Calculated properties

## cubic ordered Na1.75Li0.25Se (space group P-43m)
PET-OMAD-S (machine-learned potential) results
atomic volume: 25.0 A^3/atom

## AlB2-type scandium diboride, at a pressure of 20 GPa
PBEsol results
atomic volume: 9.0 A^3/atom
lab value: ScB2 (P6/mmm) at ambient pressure: volume 10.08 Å³/atom (diffraction)